First-principles data

compound  space group  case  functional  remark  result  experiment
ordered Zr₀.₅Ti₀.₅O₂  Cmmm  +0.75% shear deformation between [100] and [001]  DFT (PBE)  -  calculated energy gap 2.09 eV  unstrained Zr0.5Ti0.5O2 (alloy, Pbcn): band gap = 3.65 eV (diffuse reflectance at room temperature)
NbO2  -  sheet, +1.6% uniaxial strain along a shortest lattice vector, other dimensions held  DFT (PBEsol)  doubtful: the cells may differ in a second way, such as a distortion that only some of them made, so their differences needn't come from the stated change  density of electronic states g(E) within roughly 0.2 eV on either side of the Fermi level 0.667 states/eV per atom; total energy per atom referenced to zero strain 2.327 meV/atom; uniaxial membrane stress (negative in compression) 2.840 N/m  -
Co1 Fe1  R3̄m  initial structure: R3̄m  r2SCAN meta-GGA  -  density of electronic states g(E) within roughly 0.2 eV on either side of the Fermi level 0.776 states/eV per atom; degree of spin polarisation around EF -66.94 %; maximum site-projected spin moment 2.811 Bohr magnetons  Co1 Fe1 (Pm-3m): ordered moment = 2.9 μB (for Fe)
ordered MoSe₁.₅Te₀.₅  P3m1  -1.2% strain applied along the [112̄0] axis  PBE+D3(BJ)  -  total energy per atom referenced to zero strain 1.645 meV/atom; uniaxial stress (tension positive) -2.056 GPa  -
Ni5 Pt1  Pmmm  -3% [001] uniaxial strain, lateral dimensions fixed  DFT (PBEsol)  -  density of electronic states g(E) within roughly 0.2 eV on either side of the Fermi level 1.615 states/eV per atom; degree of spin polarisation around EF -74.73 %; maximum site-projected spin moment 0.679 Bohr magnetons  -
Hf1 S5 Se5 V4  P3m1  pressurized to 4 GPa  optB86b-vdW  doubtful  net spin moment 0.08 μB/atom  -
Bi4 Ge1 Sn1 Te8  -  free-standing 2D crystal  optB88-vdW  doubtful  conduction band minimum below the vacuum level 5.11 eV  -
O6 Pd1 Sr4  R3̄c  -  MACE-MPA-0 (machine-learned potential)  -  formation energy from the elements -2.34 eV atom⁻¹  -
Mo1 N2 Ta1  P6̄  -  RPBE  -  calculated energy gap 0.00 eV  -
NiAs-type SnCu  P6₃/mmc  -  MACE-MPA-0 (machine-learned potential)  -  volume 19.4 Å^3/atom  volume = 19.33 Å³/atom (diffraction)
ordered Sc₀.₅Al₀.₅N  P3m1  -  PET-MAD-S 1.6 (machine-learned potential)  without LO-TO splitting  highest-frequency Γ mode without LO–TO splitting 705 cm⁻¹  -
chromium(III) oxide  R3̄c  +2% (101̄0) biaxial strain  MACE-MPA-0 (machine-learned potential)  -  volume 10.5 Å^3/atom  unstrained Cr2O3 (R-3c): volume = 9.64 Å³/atom (diffraction)